DFT results

compound	space group	system	theory	V/N [Å3/atom]	experiment
AsSe2	C2/m	-	rev-vdW-DF2	25.4	-
TaPt6Sn	P4/mmm	-3% equibiaxial strain in (001)	GGA-PBEsol	15.4	-
C2H9N4O4As	Cc	under 0.5 GPa	r2SCAN+D3(BJ)-ATM	8.9	-
dichromium phosphide	Pnma	-	PET-OMat-S (machine-learned potential)	11.9	Cr2P (Imm2): volume = 12.10 Å³/atom (diffraction)
Ti3Pd3GeSi2	Imm2	-	SevenNet-0 (machine-learned potential)	17.1	-
FeCo8	I4/mmm	+1% [100] uniaxial strain	PET-OMat-S (machine-learned potential)	11.0	-
InAuAs2	C2/m	-0.8% equibiaxial strain in (001)	PET-OMat-S (machine-learned potential)	23.1	-
Li2ZnBr2I2	P1	-1% [010] uniaxial strain	GGA-PBEsol	30.0	-
Pd6SbTe2	I4mm	under 7.5 GPa	PET-OMat-S (machine-learned potential)	18.3	-
W3Al	P4/mmm	-	r²SCAN	15.6	-
hafnia	P4_2/nmc	+1.6% [110] uniaxial strain	r²SCAN	11.0	unstrained HfO2 (P21/c): volume = 11.53 Å³/atom (diffraction)
wolframite indium tantalate	P2/c	-1% equibiaxial strain in (010)	r²SCAN	12.0	unstrained InTaO4 (P2/c): volume = 11.98 Å³/atom (diffraction)